DFT-LDA gives B₄P₂AsSb (#25) (+2% uniaxial strain along [001], other dimensions held) a calculated minimum vertical band gap of 0.877 eV.

GGA-PBEsol gives tetragonal WSi₂ a density of states N(E) averaged over approximately E_F ± 0.2 eV of 0.085 states/eV per atom, an arithmetic mean of the Voigt and Reuss shear moduli of 199.5 GPa, a Young's modulus (Voigt–Reuss–Hill average) of 465.7 GPa, an energy difference ΔE with respect to the P6222 phase of -66.50 meV atom⁻¹, a Poisson's ratio (Voigt–Reuss–Hill average) of 0.167 and a polycrystalline longitudinal sound velocity of 7.099 km s⁻¹. When it is measured, the shear modulus is 204 GPa, the Young's modulus is 468 GPa and the Poisson's ratio is 0.15 (single crystal, ultrasonic pulse echo at room temperature).

HSE06@PBE predicts that h-MgO (-2.4% biaxial strain in the (11-20) plane, other dimensions held) has a calculated minimum vertical band gap of 5.160 eV. As measured, unstrained MgO (magnesia, Fm-3m) has a band gap of 7.8 eV.

DFT-LDA predicts that Co₃Cu₄Al₅ (#35) has a calculated bandgap energy of 0.00 eV.

PBEsol+D3(BJ) gives GaAl₂AsSb₂ (#44) (at 1.5 GPa) a calculated minimum vertical band gap of 0.628 eV.

PBE+D2 gives ordered Cd₀.₂₅Zn₀.₇₅O (#156) a calculated minimum vertical band gap of 0.220 eV. In the lab, Cd0.25Zn0.75O (alloy, P63mc) shows a band gap of 2.46 eV (film, near-band-edge luminescence).

GGA-PBEsol predicts that Ga3AlN3As (P3m1) has a ΔE_f of -0.35 eV/atom.

GGA-PBEsol gives a two-dimensional crystal of MoS₂ (+2.4% biaxial strain in its plane) a harmonic mean of the directional hole effective masses of 2.233 m_0, a strain energy E_s of 16.18 meV atom⁻¹ and an average in-plane stress (tensile positive) of 3.797 N/m.

GGA-PBEsol gives TiSiC₂ (#160) a B_0 of 190 GPa.

GGA-PBE gives SnSiC2 (P-4m2) (+1.6% biaxial strain in the (001) plane) (remark: without LO-TO splitting) a highest optical phonon frequency at Γ of 667 cm^-1.

AM05 predicts that TaReMo₂P₄ (#25) (+2% biaxial strain in the (001) plane) has a calculated bandgap energy of 0.00 eV.

GGA-PBE predicts that NbMoCo₆ (#123) has a magnetic moment of 0.14 μB/atom.

PET-OMat-S (machine-learned potential) predicts that cubic Co₃O₄ has a volume of 9.6 Å³ per atom. As measured, it has a volume of 9.37 Å³/atom (diffraction).

GGA-PBE predicts that MnTaP₂ (#164) has a ΔE_f of -0.69 eV/atom.

GGA-PBE gives ordered W₀.₆₂₅Mo₀.₃₇₅ (#3) (+3.38% shear strain between [001] and [010]) a calculated bandgap energy of 0.00 eV.

GGA-PBEsol gives CsLiMoS₄ (#216) a volume of 39.5 Å³ per atom.